Task: estimate the PBEsol result for Pb2TeSe6 (C2/m).
Answer: mean atomic volume 27 Å³ per atom

Q: What does SCAN+rVV10 give for InB4N5 (Imm2) (at 3 GPa)?
A: The mean atomic volume is 7 Å³ per atom.

Task: estimate the rev-vdW-DF2 result for SrCu2S2 (P-3m1).
Answer: mean atomic volume 19 Å³ per atom

Task: estimate the SCAN result for GaPbIO6 (P312, no. 149) (+0.5% equibiaxial strain in (0001)).
Answer: mean atomic volume 14 Å³ per atom

Q: What does r2SCAN+SOC give for ordered Si2.5Ge1.5C (R3m, no. 160) (8 GPa)?
A: The mean atomic volume is 15 Å³ per atom.

Task: estimate the OFR2 result for Sr2MgH6 (P-3m1, no. 164).
Answer: mean atomic volume 12 Å³ per atom

Q: What does PBEsol give for LiAgGa2Se4 (I-4, no. 82)?
A: The mean atomic volume is 24 Å³ per atom.

Q: What does PET-OMAD-S (machine-learned potential) give for NiAl3 (C2/m, no. 12)?
A: The mean atomic volume is 14 Å³ per atom.

Task: estimate the MS-B86bl result for Ba2TcH7 (Cm).
Answer: mean atomic volume 15 Å³ per atom

Q: What does PBEsol give for Cs3Au2Br (P4/mmm, no. 123)?
A: The mean atomic volume is 37 Å³ per atom.

Q: What does PET-OMAD-S (machine-learned potential) give for diamond-cubic Ge (3 GPa)?
A: The mean atomic volume is 22 Å³ per atom.
When Ge (Fd-3m) at ambient pressure is measured, the volume is 22.64 Å³/atom (298 K, diffraction).

Task: estimate the PBEsol result for ordered Mg0.75Hg0.25O (P3m1, no. 156).
Answer: mean atomic volume 13 Å³ per atom